Simulation summary

Crystal, Symmetry, Case, expt., Functional, Remark, Result
Zn₂SnSiO₆, No. 146, "biaxial ε∥ = -1.2%, (0001) plane", -, r2SCAN, -, a-axis lattice constant 5.000 Å; cell length c 13.82 Å; theoretical density 6.219 g cm⁻³; mean NN distance 1.860 Å; shortest Sn–neighbor distance in the first coordination shell 2.008 Å; longest Sn bond length in the first coordination shell 2.081 Å
ZrTiN₂, No. 156, "biaxial ε∥ = -0.5%, (0001) plane", -, LDA, -, a-axis lattice constant 3.071 Å; cell length c 15.15 Å; theoretical density 6.725 g cm⁻³; mean NN distance 2.159 Å; shortest Zr–neighbor distance in the first coordination shell 2.231 Å; longest Zr bond length in the first coordination shell 2.235 Å
wurtzite zinc selenide, No. 186, "biaxial ε∥ = +1%, (0001) plane", "unstrained ZnSe (wurtzite, P63mc): a = 4, c = 6.54 Å (300 K), density 5.26 g/cm³ (300 K)", PBEsol, -, a-axis lattice constant 4.020 Å; cell length c 6.500 Å; theoretical density 5.271 g cm⁻³; mean NN distance 2.449 Å; shortest Zn–neighbor distance in the first coordination shell 2.449 Å; longest Zn bond length in the first coordination shell 2.455 Å
manganese telluride, No. 194, external pressure of 16 GPa, "MnTe (hexagonal, P63/mmc) at ambient pressure: density 6 g/cm³ (298 K)", LDA, doubtful, a-axis lattice constant 3.875 Å; cell length c 4.702 Å; theoretical density 9.913 g cm⁻³; mean NN distance 2.439 Å; shortest Mn–neighbor distance in the first coordination shell 2.351 Å; longest Mn bond length in the first coordination shell 2.527 Å
Ni6GeSi, P4/mmm, -, -, PBE, -, a-axis lattice constant 3.543 Å; cell length c 7.086 Å; theoretical density 8.455 g cm⁻³; mean NN distance 2.479 Å; shortest Si–neighbor distance in the first coordination shell 2.470 Å; longest Si bond length in the first coordination shell 2.505 Å
Ge₂N₂O, No. 36, +1% axial strain in the [010] direction, "Ge2N2O (Cmc21): a = 9.312, b = 5.755, c = 5.105 Å (time-of-flight neutron diffraction, on the paper's own axes)", PBEsol, -, a-axis lattice constant 9.353 Å; b-axis lattice constant 5.853 Å; cell length c 5.140 Å; theoretical density 4.467 g cm⁻³; mean NN distance 1.804 Å; shortest N–neighbor distance in the first coordination shell 1.838 Å
CuMnAs, No. 25, "biaxial ε∥ = +1%, (001) plane", -, PBEsol, -, a-axis lattice constant 3.661 Å; b-axis lattice constant 3.780 Å; cell length c 6.006 Å; theoretical density 7.729 g cm⁻³; mean NN distance 2.442 Å; shortest As–neighbor distance in the first coordination shell 2.417 Å
CuSbPCl, No. 156, "biaxial ε∥ = -1.5%, (0001) plane", -, PBE+D3(BJ), -, a-axis lattice constant 3.666 Å; cell length c 6.888 Å; theoretical density 5.214 g cm⁻³; mean NN distance 2.528 Å; shortest Sb–neighbor distance in the first coordination shell 2.622 Å; longest Sb bond length in the first coordination shell 2.865 Å
"inverse spinel iron(II,III) oxide", -, -, "a = 8.4 Å, density 5.197 g/cm³ (inverse spinel)", PBEsol, -, a-axis lattice constant 8.307 Å; theoretical density 5.365 g cm⁻³; mean NN distance 1.916 Å
Rb₃Mn₂O₄, No. 63, -, -, PBE+U, -, a-axis lattice constant 6.449 Å; b-axis lattice constant 10.40 Å; cell length c 11.05 Å
Zr₄Ni₂P₅, No. 164, -, -, PBE, -, a-axis lattice constant 3.725 Å; cell length c 15.27 Å
LaIrSi₃, No. 107, "biaxial ε∥ = -3%, (001) plane", "unstrained LaIrSi3 (I4mm): a = 4.278, c = 9.83 Å (diffraction)", r2SCAN, -, a-axis lattice constant 4.159 Å; cell length c 10.09 Å; theoretical density 7.910 g cm⁻³; mean NN distance 2.511 Å; shortest Ir–neighbor distance in the first coordination shell 2.366 Å; longest Ir bond length in the first coordination shell 2.399 Å
BaZnO2, P3m1, at 0.5 GPa, -, PBE, -, a-axis lattice constant 3.761 Å; cell length c 6.195 Å; theoretical density 5.136 g cm⁻³; mean NN distance 2.132 Å
Fe₄CoPtNi₄, No. 6, "biaxial ε∥ = +4.5%, (001) plane", -, PBE, -, a-axis lattice constant 4.599 Å; b-axis lattice constant 2.695 Å; cell length c 10.20 Å; theoretical density 9.443 g cm⁻³; mean NN distance 2.503 Å; shortest Ni–neighbor distance in the first coordination shell 2.481 Å
TiTaNbN₃, No. 156, external pressure of 5 GPa, -, PBEsol, -, a-axis lattice constant 3.021 Å; cell length c 7.550 Å; theoretical density 10.12 g cm⁻³; mean NN distance 2.133 Å; shortest Ta–neighbor distance in the first coordination shell 2.160 Å; longest Ta bond length in the first coordination shell 2.163 Å
HfMo₂N₃, No. 187, -, -, r2SCAN, -, a-axis lattice constant 2.932 Å; cell length c 17.09 Å; theoretical density 10.76 g cm⁻³; mean NN distance 2.208 Å; shortest N–neighbor distance in the first coordination shell 2.192 Å; longest N bond length in the first coordination shell 2.245 Å
PtPdSi₂, No. 31, +0.8% axial strain in the [100] direction, -, PBEsol, -, a-axis lattice constant 3.567 Å; b-axis lattice constant 5.537 Å; cell length c 5.972 Å; theoretical density 10.07 g cm⁻³; mean NN distance 2.423 Å; shortest Pd–neighbor distance in the first coordination shell 2.414 Å
ZnCdSeTe, No. 25, -, -, PBEsol, -, a-axis lattice constant 4.269 Å; b-axis lattice constant 4.285 Å; cell length c 18.25 Å; theoretical density 5.734 g cm⁻³; mean NN distance 2.585 Å; shortest Se–neighbor distance in the first coordination shell 2.495 Å
Ga₄AlP₅, No. 119, -, -, PBE, -, a-axis lattice constant 3.897 Å; cell length c 27.49 Å; theoretical density 3.666 g cm⁻³; mean NN distance 2.383 Å
SrSnO3, Imma, -, "SrSnO3 (perovskite, Pnma): density 6.434 g/cm³ (from unit-cell volume)", PBE, -, a-axis lattice constant 5.778 Å; b-axis lattice constant 8.138 Å; cell length c 5.822 Å; theoretical density 6.170 g cm⁻³; mean NN distance 2.167 Å; shortest Sn–neighbor distance in the first coordination shell 2.081 Å
rock-salt protactinium nitride, -, -, a = 5.05 Å, r2SCAN, -, a-axis lattice constant 4.946 Å; theoretical density 13.45 g cm⁻³; mean NN distance 2.473 Å; shortest Pa nearest-neighbor distance 2.473 Å
Hf₂Co₂Sn, No. 127, -, -, PBE, -, a-axis lattice constant 7.147 Å; cell length c 3.270 Å
H₂ZrTeO₆, No. 148, external pressure of 16 GPa, -, r2SCAN, -, a-axis lattice constant 4.568 Å; cell length c 14.28 Å; theoretical density 6.115 g cm⁻³; mean NN distance 1.521 Å; shortest H–neighbor distance in the first coordination shell 1.405 Å; longest H bond length in the first coordination shell 1.405 Å
PtIr3GeSi3, Pm, -, -, PBEsol, -, a-axis lattice constant 5.492 Å; b-axis lattice constant 3.454 Å; cell length c 6.171 Å; theoretical density 13.18 g cm⁻³; mean NN distance 2.416 Å; conventional unit cell angle β 90.42 °